When hexagonal ZrNiIn (space group P-62m) is calculated with r²SCAN+rVV10, the magnetization M is 0.00 Bohr magnetons per atom. When orthorhombic KBaNbO$_4$ (space group Cmc2$_1$) is calculated with DFT (r2SCAN), the formation energy from the elements is -2.87 eV per atom. When pyrite-type OsTe$_2$ is calculated with DFT (r2SCAN), the average volume per atom is 22.3 Å^3/atom. Measurements on it find a volume of 21.81 Å³/atom (diffraction). We ran PET-OMAD, on a structure that it relaxed and DFT didn't on orthorhombic LiTi$_3$N$_4$ (space group Cmmm) (partner: TiN(001), face: (1 0 0)) and found that its work of adhesion at the interface with TiN(001) by machine-learned force field (MLFF-optimised geometry, not DFT-optimised) is 2.93 J/m2 and its wetting ratio W$_{ad}$/2γ with TiN(001) (ML potential at its own optimized geometry, not DFT-optimized) is 1.14.